formula  space group  theory  remark  computed energy band gap [eV]  experiment
ScZn$_{2}$LiO$_{4}$  No. 121  OFR2  -  2.62  -
InScO$_{3}$  No. 148  PBEsol  -  2.96  -
Yb$_{2}$CN$_{2}$O$_{2}$  No. 164  revPBE0  4f levels left out  6.21  -
FeSi  P6/mmm  TM  -  0.00  FeSi (P213): band gap 0.06 eV (electrical transport)